Calculations on monoclinic ordered Mg0.5Zn0.5O (C2/m) with HSE06@PBE yield a calculated minimum vertical band gap of 4.057 eV. In the lab, Mg0.5Zn0.5O (alloy, P63mc) shows a band gap of 4.5 eV (film).
Calculations on natrite (Na2CO3) (under uniaxial strain of +2% in the [001] direction) with HSE06@PBE yield a calculated minimum vertical band gap of 5.863 eV.